formula & space group & system & theory & remark & result & experimental value \\
\hline
Cs2HgI4 & P21/m & - & hybrid DFT (HSE06) & - & theoretical band gap 2.83 eV & - \\
tantalum oxide nitride (TaON) & P213 & - & DFT (r2SCAN) & - & theoretical least direct gap 1.92 eV & TaON (C2/m): smallest direct gap 2.59 eV (powder, optical) \\
Gd1 Li1 O1 Se1 & R-3m & face: (0 0 1) & a learned potential, on slabs that it relaxed and DFT didn't & - & mean surface energy of the equilibrium shape, from slabs that a learned potential relaxed and DFT didn't 0.53 J/m²; share of the equilibrium shape on its main form of face, from slabs that a learned potential relaxed and DFT didn't 60 %; flatness of the equilibrium shape, from slabs that a learned potential relaxed and DFT didn't 1.63; elongation of the equilibrium shape, from slabs that a learned potential relaxed and DFT didn't 1; sphericity of the equilibrium shape, from slabs that a learned potential relaxed and DFT didn't 0.81; share of the equilibrium shape on {001}, from slabs that a learned potential relaxed and DFT didn't 39 % & - \\
H2N–Si(O)–O–Si–F surface dimer under +0.5% strain & - & - & DFT-PBE & - & strain and crowding energy 0.27 eV per dimer; ionisation energy 4.83 eV & - \\
Na2Bi3Te6 & R-3m & - & DFT (r2SCAN) & - & net moment 0.00 μB/atom & - \\
HfN/AlN/GaN heterostructure under −2.4% strain with a 14-monolayer barrier and In in plane 2 of the channel & - & - & PBE & planes in order from the GaN & sheet density 41.5 10¹²/cm²; mean barrier height 1.55 eV; least buckling of a nitride plane 0.60 Å; depth of the electron gas 3.70 Å; subband splitting 1.10 eV & - \\
zirconium pyroarsenate (ZrAs2O7) & P21 & - & DD-r2SCANH with spin-orbit coupling & - & excess of the least direct gap over the band gap by DD-r2SCANH 0.10 eV & - \\
HfO2: polar orthorhombic HfO2 with 1 N, 1 Zr and 3 H added, and 1 Hf and 1 O removed, in charge state +2, structure 52df18 & - & - & DFT (r2SCAN) & - & energy from the start -0.25 eV & - \\
H6 Ru1 Yb2 & Fm-3m & (110) surface & r2SCAN+rVV10 & - & surface energy 1.38 J/m2 & - \\
Nb5 Ni1 Sn3 & P63/mcm & - & DFT (r2SCAN) & the magnetic order is undecided & largest atomic moment 0.51 μB; magnetisation 0.05 T; size of the spin polarisation at Fermi level 5 %; lead of parallel spins over the best other order 4 meV per magnetic atom & - \\
CuScS2 & P2/m & - & r2SCAN+rVV10 & - & net moment 0.00 μB/atom & - \\
AcB2P2O2N5 & Pmn21 & - & DFT (r2SCAN) & - & energy of formation -1.59 eV/atom & - \\